Computed values

Calculations on B2 AlRh (Pm-3m, cubic) with LDA yield a density of states within about 0.2 eV of the Fermi level of 0.252 states/eV per atom, a mean Fermi velocity of 5.364 10⁵ m/s, a Drude plasma energy (mean over directions) of 4.981 eV and a resistivity times mean free path, ρλ (mean over directions) of 16.83 10⁻¹⁶ Ω m².
With PBEsol, we obtain for zinc-blende CdTe (F-43m) (+1.2% biaxial strain in the (001) plane) a hole mass (harmonic mean over directions) of 0.128 m_e, a shear modulus (Hill average) of 14.10 GPa, a Young's modulus (Hill average) of 37.85 GPa, an energy relative to the unstrained cell of 1.110 meV/atom and a mean in-plane stress, positive in tension of 0.464 GPa. In the lab, unstrained CdTe (F-43m) shows a hole mass of 0.72 mₑ (of the heavy hole), a shear modulus of 14.2 GPa and a Young's modulus of 36.5 GPa.
With HSE06@PBE, we obtain for CaSiF6 (Fm-3m, cubic) a calculated band gap of 9.7 eV.
Calculations on AlB2-type YB2 (at 12 GPa) with LDA yield a density of states within about 0.2 eV of the Fermi level of 0.353 states/eV per atom and a mean Fermi velocity of 5.639 10⁵ m/s.
Calculations on ThCr2Si2-type Ni2BaAs2 with PBEsol yield a resistivity times mean free path, ρλ (along c) of 22.52 10⁻¹⁶ Ω m².
With HSE06, we obtain for zinc blende AlP (F-43m, cubic) a calculated band gap of 2.4 eV. When it is measured, the band gap is 2.45 eV (300 K).
Calculations on PbCaTe2 (P4/mmm, tetragonal) with PBEsol yield a bulk modulus of 43 GPa.
With HSE06@PBE, we obtain for Al2CdS4 (Fd-3m, cubic) (at the lattice parameters of ZnAl2S4) a calculated smallest direct gap of 3.546 eV. Experiment gives unstrained Al2CdS4 (I-4) a band gap of 3.82 eV (single crystal, 295 K, transmittance and reflectance).